Calculated properties

Compound, Space group, Method, Remark, Result, experimental value
Pb4SbF11, I4, r²SCAN, -, magnetic moment per atom 0.00 μB per atom, -
AgBe2BS4, I-42m, HSEsol, -, E_f -0.76 eV per atom, -
AgVCl₆, C2/c, HSE, -, calculated Eg^dir 1.57 eV, -
RbLiBeCl₄, Ama2, GGA-PBE, -, magnetic moment per atom 0.00 μB per atom, -
Mn₂FeCl₆, Pbcn, r2SCAN+U, -, magnetic moment per atom 0.00 μB per atom, -
NaOs₂O₆, P2₁/m, r²SCAN, the magnetic order is undecided, site magnetic moment (max.) 0.24 Bohr magnetons; magnetization 0.00 T; modulus of the electron spin polarization P(EF) 0.0 %; magnetic energy difference ΔE = E_other − EFM (lowest-energy other order) 0.0 meV per magnetic atom, -
Sm₂Bi, I4/mmm, r²SCAN, 4f moments left out, magnetic moment per atom 0.23 μB per atom, -
Ag₂CuSO₄, I4/mmm, r2SCAN+D4, -, calculated Eg^dir 2.22 eV, -
L12 TiNi₃, -, BEEF-vdW, -, density ρ 7.79 g/cm^3; DOS at the Fermi level 0.28 per eV per atom, -
K₂Sr₅O₆, R3̄m, r2SCAN+rVV10, -, cell volume per atom 18.6 Å3/atom, -
YInTe₂, R3̄m, r2SCAN+rVV10, -, magnetic moment per atom 0.00 μB per atom, -
Ba₂EuO₃, P3̄m1, r2SCAN+rVV10, -, magnetic moment per atom 0.00 μB per atom, -
skutterudite cobalt triarsenide, Im3̄, HSE, -, calculated band-gap energy 0.63 eV, "band gap 0.18 eV (skutterudite, polycrystal, hot-pressed, thermal gap from resistivity)"
Ce₂N₂Se, P3̄m1, r²SCAN, -, modulus of elasticity in shear 58.5 GPa; Young's modulus E 150 GPa, -
CONCl, P2₁, r2SCAN+D4, -, cell volume per atom 17.6 Å3/atom, -
RbLa2AgSe4, R-3m, r²SCAN, -, density ρ 5.42 g/cm^3; E_hull (compound itself excluded from the hull) 44 meV/atom; energy of cohesion 4.47 eV per atom, -
GaAlTe₂, Cm, r2SCAN+D4, -, density ρ 4.67 g/cm^3; E_hull (compound itself excluded from the hull) -6 meV/atom, -
Mn₃CrO₆, Ia3̄, r2SCAN+U, -, magnetic moment per atom 1.50 μB per atom, -
Li₂AlCrO₄, P2/m, PBEsol+U+V (U and V by linear response), -, largest atomic magnetic moment from PBEsol+U+V 2.46 Bohr magnetons, -
gadolinium oxide fluoride, Cmcm, r²SCAN, -, calculated Eg^dir 4.39 eV, -
Mo₃P₅, P6̄m2, r²SCAN, -, E_f -0.59 eV per atom, -
Li2NiGaO4, P-1, r2SCAN+U, -, site magnetic moment (max.) 0.99 Bohr magnetons; magnetization 0.00 T; magnetic energy difference ΔE = E_other − EFM (lowest-energy other order) -4 meV per magnetic atom, -
As₂P₂Te, P2₁2₁2₁, r²SCAN, the crystal is unstable, negative of the reaction energy for O₂ uptake 6.01 eV per molecule, -
LuThPt₂, Fm3̄m, r²SCAN, -, E_f -1.17 eV per atom, -
MgSO4·H2O, C2/c, HSE, -, calculated Eg^dir 7.62 eV; density ρ 2.54 g/cm^3; E_hull (compound itself excluded from the hull) -28 meV/atom, "density 2.57 g/cm³ (monoclinic, 298 K)"
TiFe3N, P4/mmm, r²SCAN, -, cell volume per atom 11.3 Å3/atom, -
strontium nickelate, Pnma, r2SCAN+U, -, density ρ 5.36 g/cm^3; E_hull (compound itself excluded from the hull) -49 meV/atom, -
Cs₄Pb₅, P2₁, r²SCAN, -, calculated Eg^dir 0.95 eV, -
Na₂Tl₃GaO₄, P1, r²SCAN, -, magnetic moment per atom 0.00 μB per atom, -
lithium rubidium molybdate, Cc, r2SCANh, -, E_f -2.29 eV per atom, -
cadmium diphosphide, Pna2₁, DD-RSH-CAM with spin-orbit coupling, -, calculated band-gap energy 2.15 eV, "CdP2 (P43212): band gap 2.02 eV (single crystal, 293 K)"
ScSiTe₃, R3̄, vdW-DF3-opt2, -, magnetic moment per atom 0.00 μB per atom, -